Computed values

With r²SCAN, we obtain for Ba2N in R-3m a volume of 35.5 A^3/atom. Measurements on Ba2N (R-3m) find a volume of 35.03 Å³/atom (293 K, diffraction).
Calculations on rhombohedral Au4ZnCd3 in R-3m with PET-MAD-S 1.6 (machine-learned potential) (remark: doubtful: it relaxed to a cell whose proportions differ from the given one's by over 8%) yield a volume of 18.6 A^3/atom.
Calculations on triclinic PdPt3Al3Ge in P1 with MACE-MPA-0 (machine-learned potential) yield a volume of 14.9 A^3/atom.
Calculations on tetragonal PbSn4Se5 in I4/mmm with PET-OMat-S (machine-learned potential) yield a volume of 28.3 A^3/atom.
Calculations on L11 NiCu in R-3m with EAM (force field) yield a volume of 11.3 A^3/atom.
Calculations on monoclinic BaSrPb2S4O16 in Pm with PBE yield a volume of 14.1 A^3/atom.
Calculations on rhombohedral K4ZnP2 in R-3m with MACE-MPA-0 (machine-learned potential) yield a volume of 34.2 A^3/atom. Experiment gives K4ZnP2 (R-3m) a volume of 34.53 Å³/atom (diffraction).
Calculations on scheelite-type PbWO4 with r²SCAN yield a volume of 15.1 A^3/atom. Experiment gives it a volume of 14.81 Å³/atom (290 K, diffraction).
Calculations on monoclinic W2NbC3 in Cm with SevenNet-l3i5 (machine-learned potential) yield a volume of 10.8 A^3/atom.
Calculations on Ru in Fm-3m with MACE-MPA-0 (machine-learned potential) yield a volume of 14.0 A^3/atom. Experimentally, Ru (P63/mmc) has a volume of 13.57 Å³/atom (diffraction).
Calculations on α-quartz SiO2 with MACE-MPA-0 (machine-learned potential) yield a volume of 13.4 A^3/atom. As measured, SiO2 (P3121) has a volume of 12.58 Å³/atom (diffraction).
Calculations on rhombohedral PbSi4C5 in R3m with PBEsol yield a volume of 11.7 A^3/atom.
Calculations on AsAlO3 in R3m with PBE yield a volume of 11.6 A^3/atom.
With SevenNet-0 (machine-learned potential), we obtain for hexagonal LiPt2Sn in P6_3/mmc a volume of 18.0 A^3/atom.
Calculations on marcasite FeTe2 in Pnnm with LDA yield a volume of 20.5 A^3/atom. Experimentally, FeTe2 (Pnnm) has a volume of 21.44 Å³/atom (diffraction).
With EAM (force field), we obtain for orthorhombic Fe4Ni in Fmmm a volume of 11.5 A^3/atom.
With PBE+U, we obtain for H4Pb2CuO4Cl2 in P4mm a volume of 15.1 A^3/atom. When it is measured, the volume is 14.63 Å³/atom (diffraction).
With PBE+D3(BJ), we obtain for trigonal VSe2 in P-3m1 (remark: not the ground state) a volume of 18.8 A^3/atom.
Calculations on YInSc4N6 in Cmmm with PET-MAD-S 1.6 (machine-learned potential) yield a volume of 12.2 A^3/atom.
With PET-OMat-S (machine-learned potential), we obtain for tetragonal ZrNi4As2 in P4_2/mnm a volume of 13.4 A^3/atom.
With SCAN, we obtain for tetragonal Al2SbAs in P-4m2 a volume of 26.0 A^3/atom.
With PBE, we obtain for orthorhombic W2FeB2 in Immm a volume of 10.4 A^3/atom.
With PBE, we obtain for orthorhombic MgZn3O4 in Amm2 a volume of 12.8 A^3/atom.
Calculations on ilmenite-type MgTiO3 with MACE-MPA-0 (machine-learned potential) yield a volume of 10.6 A^3/atom. Measurements on it find a volume of 10.25 Å³/atom (diffraction).